Within optB86b-vdW, elemental phosphorus (Cmce, No. 64) is found to have a density of states within about 0.2 eV of the Fermi level of 0.027 states/eV per atom.
InScYN3 (P3m1, No. 156) was studied in r2SCAN (remark: doubtful), where its hole mass (harmonic mean over directions) equals 0.435 m_e.
When Nd2O3 (P-3m1) is measured, the formation enthalpy is -1808 kJ/mol (powder, 298 K, solution calorimetry). neodymia (P-3m1, No. 164) was studied in PBEsol, where its formation energy equals -3.41 eV per atom.
Si3Ge5 (Cm, No. 8) was studied in GW (G0W0@PBE), where its theoretical band gap equals 0.72 eV.
Within HSE06@PBE, edgarbaileyite (Hg6Si2O7) ([100] axis strained by +1.6%, remaining dimensions unchanged) is found to have a theoretical band gap of 1.86 eV.
Within r2SCAN, behierite (BTaO4) is found to have a shear modulus (Hill average) of 171.6 GPa, a Young's modulus (Hill average) of 432.1 GPa, an elastic constant C11 of 599.9 GPa, an elastic constant C12 of 42.94 GPa and an elastic constant C13 of 195.0 GPa.
Within HSE06, MgZnSiGeO6 (R3) (+1.5% biaxial strain in the (0001) plane) is found to have a theoretical smallest direct gap of 5.062 eV.
Ba4HfZrNb2O12 (P4/mmm) was studied in PBE, where its theoretical band gap equals 0.00 eV.
Cd5SeTe4 (R3m, No. 160) was studied in optB88-vdW, where its mean electron effective mass equals 0.05 electron masses.
Within rigid-ion Morse (force field), SnGeO4 (P2_1/c, No. 14) ((001) biaxial strain, ε = +2%) is found to have an energy relative to the unstrained cell of 11.58 meV/atom and a mean in-plane stress, positive in tension of 8.404 GPa.
TaTiPb2O6 (P4/mmm, No. 123) was studied in SevenNet-0 (machine-learned potential), where its lowest optical phonon at the zone centre (negative if imaginary) equals -41.03 cm⁻¹.
Within rigid-ion Morse (force field), GeSiO4 (Cmmm, No. 65) ((001) biaxial strain, ε = +0.8%) is found to have a volume of 9.0 Å³ per atom.
Within PBEsol, a 2D sheet of CdPSe3 is found to have a lattice constant a of 6.468 Å, a mean distance to the nearest neighbour of 2.318 Å, a height between the outermost atoms of 3.533 Å, a shortest distance from Cd to its first shell of neighbours of 2.785 Å and a longest distance from Cd to its first shell of neighbours of 2.841 Å.
AlMgNaO3 (C2/c, No. 15) was studied in PBE0@PBE, where its theoretical band gap equals 5.02 eV.
Within PBEsol, Ti3VO8 (Cmmm) (+2.4% biaxial strain in the (100) plane, other dimensions held) is found to have a mean distance to the nearest neighbour of 1.950 Å, a shortest distance from Ti to its first shell of neighbours of 1.956 Å and a longest distance from Ti to its first shell of neighbours of 2.045 Å.
Within r2SCAN+rVV10, YNbCS (R3m) is found to have a theoretical band gap of 0.00 eV.
Within SevenNet-0 (machine-learned potential), Zn2NiTi (P4/mmm, No. 123) (remark: doubtful: it relaxed to a cell whose proportions differ from the given one's by over 8%) is found to have a shear modulus (Hill average) of 32.42 GPa, a Young's modulus (Hill average) of 90.21 GPa, an elastic constant C11 of 153.3 GPa, an elastic constant C12 of 118.3 GPa, an elastic constant C13 of 139.2 GPa and an elastic constant C33 of 166.8 GPa.
Al3BiO6 (R3, No. 146) was studied in PBEsol, where its mean electron effective mass equals 0.62 electron masses.
Within HSE06@PBE, HfGe2SiO8 (C2/m) is found to have a theoretical band gap of 4.51 eV.
Within r2SCAN, VMoNb2O8 (Pm, No. 6) (+2% uniaxial strain parallel to [100]) is found to have a density of states within about 0.4 eV of the Fermi level of 0.366 states/eV per atom, a spin polarisation near the Fermi level of 43.93 % and a largest spin moment on one atom of 1.623 μB.
Within PBEsol, a 2D sheet of Sc2Se2Te (+3.6% in-plane biaxial strain) is found to have an electron affinity of 4.59 eV.
AlAg (P-6m2, No. 187) (+0.8% uniaxial strain parallel to [0001]) was studied in PBEsol, where its density of states within about 0.2 eV of the Fermi level equals 0.260 states/eV per atom, its mean Fermi velocity equals 9.828 10⁵ m/s and its uniaxial stress, positive in tension equals 1.137 GPa.
SnSi5C6 (P3m1, No. 156) (-2% uniaxial strain parallel to [0001]) was studied in PBE, where its lattice constant a equals 3.184 Å, its lattice constant c equals 15.36 Å, its density equals 4.077 g/cm³, its mean distance to the nearest neighbour equals 1.887 Å, its shortest distance from Sn to its first shell of neighbours equals 2.048 Å and its longest distance from Sn to its first shell of neighbours equals 2.176 Å.
In the lab, Ga0.25Al0.75As (alloy, F-43m) shows a smallest direct gap of 2.42 eV (300 K, Schottky barrier photoresponse). Al3GaAs4 (Amm2, No. 38) was studied in GW (G0W0@PBE), where its theoretical smallest direct gap equals 1.920 eV.